Calculated properties

mTASK predicts that Y2Ru6Al3B (P-6m2, no. 187) has an average DOS within approximately ±0.4 eV of the Fermi level of 0.891 states/eV per atom. GAM gives Hg2Zn2STe3 (Pmmm, no. 47) a cell volume per atom of 28 Å3/atom. DFT (r2SCAN) gives Ta7VAu4 (I4mm) a ρ of 16.81 g cm⁻³, a ⟨dNN⟩ of 2.804 angstrom, a cell length a of 4.714 angstrom, a length of lattice vector c of 18.72 angstrom and an average V-site bond length (14 nearest neighbors) of 3.008 angstrom. WC gives BaTiV2O8 (P-3m1, no. 164) an E_form of -3.0 eV/atom. MACE-MPA-0 (machine-learned potential) gives Ti6PtAl2 (P-62m) a C44 of 63.73 GPa, a Poisson's ratio νH in the Hill approximation of 0.344, a polycrystalline longitudinal sound velocity of 5.795 km/s, a transverse elastic wave velocity in the polycrystal of 2.825 km/s and a θD from the mean sound velocity of 368.1 K. HSE12s predicts that calcium zirconate (CaZrO3) (R-3c, no. 167) (same cell size and shape as SrZrO3) has a theoretical VBM–CBM gap of 5.6 eV. DFT (r2SCAN) predicts that monoclinic aluminum niobate (C2/m, no. 12) (uniaxial [010] strain of +1.6%) has a cell volume per atom of 12 Å3/atom. LAK predicts that La3IrNi2Pb3 (P-62m, no. 189) (-0.75% isotropic strain within the (0001) plane) has a theoretical VBM–CBM gap of 0.0 eV. DFT (LDA) gives K2InH5 (P4/mmm, no. 123) a C33 of 72.60 GPa, a C44 of 12.95 GPa, a Poisson's ratio νH in the Hill approximation of 0.247, a polycrystalline longitudinal sound velocity of 3.836 km/s, a transverse elastic wave velocity in the polycrystal of 2.224 km/s and a θD from the mean sound velocity of 291.1 K. PET-MAD-S 1.6+D3(BJ) (machine-learned potential) gives LaTaN2O (Fmmm, no. 69) a cell volume per atom of 13 Å3/atom. DFT (r2SCAN) predicts that Pb4Ga4GeS12 (P-42_1c, no. 114) (+1.2% isotropic strain within the (001) plane) has an E_strained − E_unstrained of 1.405 meV atom⁻¹ and a mean biaxial stress (tension positive) of 0.760 GPa. BEEF-vdW predicts that CuPS3 (C2/m, no. 12) (ordering with C2/m symmetry, 43% of pairs unlike) (remark: doubtful: it includes the strain energy of another functional's geometry) has a total energy with respect to the C2/m configuration with 57% unlike-atom pairs of 200 meV atom⁻¹. Measurements on unstrained Fe (Im-3m) find an ordered moment of 2.2 μB (for Fe, neutron scattering). LDA (VWN) gives bcc iron (+2% isotropic strain within the (110) plane) an average DOS within approximately ±0.2 eV of the Fermi level of 0.991 states/eV per atom, a mean Fermi velocity ⟨vF⟩ of 4.056 10⁵ m/s, a spin polarization near the Fermi level of 41.79 % and a largest single-site spin moment (m_max) of 2.120 Bohr magnetons. DFT (r2SCAN) gives Ir4CuPt3 (Fmm2) a ρ of 20.37 g cm⁻³, a ⟨dNN⟩ of 2.709 angstrom, a cell length a of 5.459 angstrom, a b-axis lattice constant of 8.907 angstrom, a length of lattice vector c of 9.505 angstrom and an average Pt-site bond length (12 nearest neighbors) of 2.737 angstrom. DFT (r2SCAN) predicts that ZrNiSi3 (Cmmm, no. 65) has a cell length a of 3.891 angstrom, a b-axis lattice constant of 20.22 angstrom, a length of lattice vector c of 3.800 angstrom, a ρ of 5.203 g cm⁻³ and a ⟨dNN⟩ of 2.330 angstrom. SevenNet-0 (machine-learned potential) predicts that FeCuGe (Cmcm, no. 63) has an E_form of 0.1 eV/atom. DFT-PBEsol gives Ta2NbW5 (Cmmm, no. 65) a cell volume per atom of 16 Å3/atom. r²SCAN+rVV10 predicts that PbAs (P-3m1, no. 164) has a cell volume per atom of 30 Å3/atom. In experiments on PtAl2 (Fm-3m), the formation enthalpy is -252 kJ/mol (quoted from the de Boer and Pretorius compilations). hybrid DFT (HSE06) gives fluorite-type platinum dialuminide an E_form of -1.0 eV/atom. PET-OMat-S (machine-learned potential) predicts that Rb2BaSn2Se4 (C2/m, no. 12) has a lowest q = 0 optical phonon frequency ν_opt (minus sign if imaginary) of 25.79 cm-1. DFT (r2SCAN) gives CsNaPo (P4/nmm, no. 129) an E_form of -1.1 eV/atom. HSE06+D3(BJ) gives C2N2S (Pbca) (+1% biaxial strain in the (100) plane) a theoretical VBM–CBM gap of 5.0 eV. DFT (r2SCAN) predicts that β-Zn2V2O7 (C2/m) (+1.8% shear strain between [010] and [100]) has a theoretical direct band gap of 2.508 eV. MS-B86bl predicts that W2MoCo3 (Pmm2) (at 1.5 GPa) has an average DOS within approximately ±0.2 eV of the Fermi level of 1.103 states/eV per atom.